Computed values

* CeCu2Si2 (I4/mmm): revPBE+D3 volume 15.4 Å³ per atom [observed: volume 16.59 Å³/atom (198 K, diffraction)]
* lead germanate (P3): rev-vdW-DF2 volume 17.3 Å³ per atom [observed: volume 16.95 Å³/atom (298 K, diffraction)]